Calculated properties

LDA gives rutile TiO2 ((001) film at +2% biaxial strain, space group I-4, the ideal rutile cell's axes a ≤ b) (remark: not checked against measurements; its symmetry isn't settled) a unit-cell dimension a of 4.643 angstrom, a b-axis lattice constant of 4.643 angstrom, a lattice parameter c of 2.886 angstrom and a V/Z of 31.10 Å³.

Experimentally, Al (Fm-3m) at ambient pressure has a = 4.05 Å (pure aluminum). r²SCAN predicts that Al in Fm-3m (held under 8 GPa hydrostatic compression) has a unit cell dimension a of 3.892 angstrom.

PBEsol gives perovskite SrTiO3 with 1 Ba for Sr in 4 formula units (stress-free, space group Pm, pseudocubic axes a ≤ b ≤ c) (remark: not checked against measurements; a lower form of the perovskite cell exists) a unit-cell dimension a of 3.910 angstrom, a b-axis lattice constant of 3.922 angstrom, a lattice parameter c of 3.922 angstrom, a V/Z of 60.14 Å³, an average bond angle at the anions bridging octahedra of 174.7 degrees and a maximum absolute deviation of the lattice angles α, β, γ from 90° of 0.1 degrees.

r2SCAN+rVV10 gives wurtzite-structure AlN containing 8.33 at.% magnesium and 8.33 at.% silicon relative to total cations ((0001) film, +1% biaxial strain, one Al40Mg4Si4N48 SQS) (remark: not checked against measurements) an a-axis length of 3.140 angstrom and a lattice constant c of 4.952 angstrom.

HSE06 gives wurtzite Al0.67Sc0.33N with B on 12.5% of the cation sites (stress-free, one quasi-random Al26Sc16B6N48 cell) (remark: not checked against measurements) an a-axis length of 3.239 angstrom and a lattice constant c of 4.896 angstrom.

r²SCAN gives zinc blende Al0.67Sc0.33N doped with Hf on 18.8% of cation sites, charge-compensated by cation vacancies on 6.25% of cation sites (no applied stress, one SQS realization with cell contents Al20Sc16Hf9N48) (remark: not checked against measurements) an a-axis length of 4.670 angstrom.

As measured, PtMo3 (Pm-3n) has a = 4.987 Å (diffraction). r²SCAN predicts that A15 PtMo3 (remark: the lattice has imaginary phonons at 295 K in one or more functionals) has a unit cell dimension a of 4.985 angstrom.

PBEsol predicts that rocksalt MgO with 4 Mg replaced by Be in a supercell of 16 formula units (1 SQS cell, (111) film, biax. strain +2%, sp. gr. P1, apc ≤ bpc ≤ cpc) (remark: not checked against measurements; for one orientation of the dopants) has a unit-cell dimension a of 4.210 angstrom, a b-axis lattice constant of 4.221 angstrom, a lattice parameter c of 4.241 angstrom, a V/Z of 18.81 Å³ and a maximum absolute deviation of the lattice angles α, β, γ from 90° of 2.5 degrees.

r²SCAN gives polar orthorhombic (Pca21) Hf0.5Zr0.5O2 ((101) film at -3% biaxial strain, one quasi-random Hf16Zr16O64 cell) (remark: not checked against measurements) an a-axis length of 5.266 angstrom, a b lattice parameter of 4.899 angstrom and a lattice constant c of 5.073 angstrom.

LDA predicts that Hf0.5Zr0.5O2 in the polar orthorhombic Pca2_1 structure with La replacing 3.12% and Al replacing 3.12% of the cations, charge-balanced by vacancies on 1.56% of the O sites (no applied stress, one SQS realization with cell contents Hf15Zr15LaAlO63) (remark: not checked against measurements) has an a-axis length of 5.197 angstrom, a b lattice parameter of 4.985 angstrom and a lattice constant c of 5.030 angstrom.

LDA predicts that rs-Al0.75Sc0.25N with 18.8% Ti and 6.25% charge-compensating vacancies on the cation sites (no applied stress, one SQS realization with cell contents Al24Sc12Ti9N48) (remark: not checked against measurements) has an a-axis length of 4.173 angstrom.

As measured, Sn3Y (Pm-3m) has a = 4.667 Å (experimental value quoted from Kawashima et al.). PBEsol gives AuCu3-type Sn3Y in Pm-3m a unit cell dimension a of 4.645 angstrom.

As measured, Ta3Ge (I-4) has a = 10.36, c = 5.16 Å (high-temperature, Fe3P type). r²SCAN predicts that Ta3Ge in I-4 has a unit cell dimension a of 10.353 angstrom and a lattice parameter c of 5.159 angstrom.

r²SCAN gives wurtzite-structure ZnO containing 25 at.% sodium and 25 at.% gallium relative to total cations (no applied stress, one SQS realization with cell contents Zn24Na12Ga12O48) (remark: not checked against measurements) an a-axis length of 3.311 angstrom and a lattice constant c of 5.249 angstrom.

PBEsol predicts that wurtzite-structure AlN containing 8.33 at.% calcium and 4.17 at.% vanadium relative to total cations (no applied stress, one SQS realization with cell contents Al42Ca4V2N48) (remark: not checked against measurements) has an a-axis length of 3.173 angstrom and a lattice constant c of 5.025 angstrom.

In experiments on IrSi (Pnma), a = 5.546 Å (powder, on the paper's own axes). r²SCAN predicts that MnP-type IrSi (cell setting with b < a < c) (remark: the lattice has imaginary phonons at 295 K in one or more functionals) has a unit cell dimension a of 5.542 angstrom, a b lattice parameter of 3.253 angstrom and a lattice parameter c of 6.270 angstrom.